Calculated properties

Compound, Symmetry, System, Functional, Remark, Result, measured
Ga1 In1 O4 Zn1, #160, -, PBE, -, cell volume per atom 12.2 A^3/atom, -
CdHgZnS3, P3m1, +6.75% shear strain between [1-100] and [11-20], PBEsol, -, mean NN distance 2.418 Å; shortest Cd nearest-neighbour distance 2.495 Å; longest Cd–X distance (X = first-shell neighbor) 2.498 Å, -
trigonal Se, #154, -, PBE+D3(BJ), -, cell volume per atom 24.4 A^3/atom, volume = 26.10 Å³/atom (diffraction)
B2 MnAu, Pm-3m, "+3% biaxial strain in the (111) plane, other dimensions held", PBEsol, -, theoretical band gap 0.00 eV, "unstrained MnAu (phase not stated): band gap = 0 eV (metallic, no gap)"
B2 CoGa, #221, "-3.6% [110] uniaxial strain, lateral dimensions fixed", PBE, doubtful, strain energy per atom 15.95 meV/atom, -
Ag1 Al1 S1 Se1, #9, -, PBE, -, cell volume per atom 23.4 A^3/atom, -
C1 Cr1 Si1 V2, #63, -, PBE, -, highest spin magnetic moment among all atomic sites 0.920 Bohr magnetons, -
Ba1 Hf2 S6 W2, #123, -, rSCAN, -, theoretical band gap 0.00 eV, -
HfTiW2Mo2, Imm2, -1% biaxial strain in the (001) plane, PBEsol, -, "electronic DOS in a window of about ±0.2 eV centered on the Fermi energy 0.487 states/eV per atom; strain energy per atom 3.653 meV/atom; average in-plane normal stress (+ tensile, − compressive) -3.070 GPa", -
W2Mo2S7Se, Pm, -, MACE-MPA-0+D3(BJ) (machine-learned potential), -, cell volume per atom 18.0 A^3/atom, -
O6 Sr2 Ti1 Zr1, #123, -, SevenNet-0 (machine-learned potential), -, ΔHf -3.19 eV/atom, -
In3GaSb4, P-43m, -, PET-OMat-S (machine-learned potential), -, lowest optical-branch frequency at the BZ center (negative for an imaginary mode) 31.91 cm-1, -